First-principles data

| Compound | Space group | Case | Theory | Remark | Result | experiment |
|---|---|---|---|---|---|---|
| orthorhombic MgGeO4H2 | Fdd2, orthorhombic | - | r²SCAN+rVV10 | - | magnetic moment 0.00 μB per atom | - |
| molybdenum trioxide-II | - | - | r²SCANh | - | calculated least direct gap 4.17 eV; density 4.61 g/cm³; energy above competing phases 25 meV/atom | MoO3 (Pnma): density = 4.696 g/cm³ (299 K); MoO3 (orthorhombic alpha-MoO3, Pnma): smallest direct gap = 3.2 eV (nanostructure, diffuse reflectance spectroscopy) |
| tetragonal W4K3O12 | P4/mmm, tetragonal | - | DFT (r2SCAN) | - | volume 12.4 Å³ per atom | - |
| hexagonal FeTaB | P-62m, hexagonal | - | DFT (PBE) | - | shear modulus 169.7 GPa; Young's modulus 422 GPa | - |
| orthorhombic beryllium silicon nitride | - | - | AFQMC on cohesion (with the RPA's size correction) | - | cohesive energy by AFQMC 5.92 eV per atom; share of the cohesive energy that comes from correlation 33 % | - |
| tetragonal MnAgCs2Cl6 | P42/mnm, tetragonal | - | DFT (PBE) | - | magnetic moment 0.40 μB per atom | - |
| triclinic NbHfI5 | P-1, triclinic | - | r²SCAN+D4 | the crystal is unstable | energy to give off solid I 0.63 eV per I atom | - |
| rhombohedral WNi2ZnO6 | R3, rhombohedral | - | r²SCAN+U | - | volume 10.6 Å³ per atom | - |
| tetragonal PdMnP | P4/nmm, tetragonal | - | r²SCAN+rVV10 | - | calculated band gap 0.00 eV | - |
| triclinic U2CeO6 | P-1, triclinic | - | r²SCAN+U | the magnetic order is undecided | largest atomic moment 1.68 μB; magnetisation 0.00 T; lead of parallel spins over the best other order 0.0 meV per magnetic atom | - |
| Cs3AuTe | P4/nmm | - | DFT (PBE) | - | magnetic moment 0.00 μB per atom | - |
| rhombohedral Cr2CuS3Cl | R-3m, rhombohedral | - | DFT (r2SCAN) | - | magnetic moment 0.86 μB per atom | Cr2CuS3Cl (spinel, Fd-3m): saturation moment per atom = 0.734 μB |
| triclinic thallium antimony sulfide | P-1, triclinic | spin-restricted | r²SCAN+rVV10 | - | density 6.05 g/cm³; cohesive energy 3.23 eV/atom | TlSbS2 (weissbergite, P-1): density = 5.79 g/cm³ |
| trigonal NiFe2 | P-3m1, trigonal | - | DFT (r2SCAN) | - | formation energy 0.00 eV per atom | - |
| half-Heusler MnLiAs | - | - | DFT (r2SCAN) | - | volume 18.0 Å³ per atom | MnLiAs (P4/nmm): volume = 18.72 Å³/atom (diffraction) |
| antifluorite copper(I) sulfide | - | - | r²SCAN+rVV10 | - | magnetic moment 0.00 μB per atom | - |
| orthorhombic HfAg2Cs2Te4 | C222, orthorhombic | - | r²SCAN+rVV10 | - | calculated band gap 1.70 eV | - |
| orthorhombic RbBr·H2O | Pmma, orthorhombic | - | r²SCAN+D3 | - | volume 22.6 Å³ per atom | - |
| cubic strontium hexafluorosilicate | Fm-3m, cubic | - | PBE0 | - | calculated least direct gap 10.07 eV; density 2.76 g/cm³; energy above competing phases -75 meV/atom | - |
| tetragonal Mg2KPS | I4mm, tetragonal | - | DFT (r2SCAN) | - | density 1.98 g/cm³ | - |
| orthorhombic CrLaOSe2 | Pnma, orthorhombic | - | DFT (r2SCAN) | - | density 6.21 g/cm³; energy above competing phases -36 meV/atom; cohesive energy 5.23 eV/atom | - |
| monoclinic Nb2B5 | C2/m, monoclinic | - | DFT (PBE) | - | shear modulus 232 GPa; Young's modulus 538 GPa | - |
| anti-K2NiF4-type Ba4Sb2O | - | - | hybrid DFT (HSE06) | - | calculated band gap 1.18 eV | - |
| tetragonal Pd2CsAs2 | I4/mmm, tetragonal | - | DFT (r2SCAN) | - | formation energy -0.51 eV per atom | - |
| cubic SnSr3KCl3 | Pm-3m, cubic | - | HSEsol | - | formation energy -1.76 eV per atom | - |
| orthorhombic LaFeO3 | Pnma | - | hybrid DFT (HSE06) | - | calculated least direct gap 3.64 eV; density 6.65 g/cm³; energy above competing phases -57 meV/atom | density = 6.656 g/cm³ (orthorhombic perovskite, Pbnm setting, X-ray density) |
| orthorhombic C12N8S2 | Pnnm, orthorhombic | - | r²SCAN+D4 | - | formation energy 0.44 eV per atom | - |
| orthorhombic ZrCoF7 | Cmcm, orthorhombic | - | DFT (r2SCAN) | - | density 3.75 g/cm³; energy above competing phases 51 meV/atom; cohesive energy 5.00 eV/atom | - |
| tetragonal CaTl4Te3 | I4/mcm, tetragonal | - | r²SCAN+rVV10 | - | volume 31.8 Å³ per atom | - |
| tetragonal TlCsO2 | I-42d, tetragonal | - | HSE06+D3 | - | magnetic moment 0.00 μB per atom | - |
| Ca4SeS3 | Cmmm | - | r²SCAN+rVV10 | - | magnetic moment 0.00 μB per atom | - |
| hexagonal ZnAcGe | P-6m2, hexagonal | - | r²SCAN+rVV10 | - | magnetic moment 0.07 μB per atom | - |